Task: estimate the PBE+D3 result for rock-salt BaS [Fm-3m] (+0.5% biaxial strain in the (001) plane).
Answer: harmonic average of the effective mass of holes over crystal directions 0.557 m_0, total energy per atom referenced to zero strain 0.545 meV per atom and ⟨σ_∥⟩ (tension positive) 0.511 GPa

Task: estimate the PBEsol result for NbRuPtAl [P4mm, tetragonal].
Answer: ΔE_f -0.65 eV per atom

Task: estimate the r²SCAN+D3(BJ) result for ordered Ga0.5Al0.5N [P3m1, trigonal].
Answer: harmonic average of the effective mass of holes over crystal directions 0.712 m_0

Task: estimate the r2SCAN result for ZrS [P4/nmm].
Answer: density of states within about 0.2 eV of the Fermi energy 0.553 states/eV per atom, ⟨v_F⟩ 5.875 10⁵ m/s, Drude plasma energy ħω_p averaged over directions 6.377 eV, ħω_p,ab 7.446 eV, c-axis Drude plasma frequency 3.333 eV and direction-averaged ρλ 8.807 10⁻¹⁶ Ω m²

Q: What does LDA give for 3C-SiC [F-43m]?
A: The volume per atom is 10.1 A^3/atom.
Experimentally, it has a volume of 10.35 Å³/atom (diffraction).

Task: estimate the PBE result for Ru2CuNi [P3m1].
Answer: theoretical VBM–CBM gap 0.00 eV

Q: What does PET-OMat-S (machine-learned potential) give for TaMoN2 [Pmm2, orthorhombic] (remark: without LO-TO splitting)?
A: The maximum zone-center phonon frequency (no LO-TO splitting) is 619 cm⁻¹.

Task: estimate the PET-OMat-S (machine-learned potential) result for HfNbN [P4/nmm, tetragonal].
Answer: K_0 210 GPa

Q: What does PBE+D3(BJ) give for cubic aluminum antimonide?
A: The conduction-band effective mass is 0.33 m_0.
Experimentally, it has an electron mass of 0.39 m_e (zincblende, X minimum).

Task: estimate the GW (G0W0 from PBE) result for CaF2 [Fm-3m] (+1% biaxial strain in the (111) plane).
Answer: theoretical E_g (direct) 10.84 eV
Measurements on unstrained CaF2 (fluorite, Fm-3m) find a smallest direct gap of 11.7 eV (single crystal, Γ15-Γ1 interband transition, above exciton peak, reflection spectra).

Q: What does PBEsol give for MgAgSn [F-43m, cubic]?
A: The ΔE_f is -0.20 eV per atom.

Task: estimate the HSE06@PBE result for KLaTe2 [R-3m].
Answer: theoretical VBM–CBM gap 2.17 eV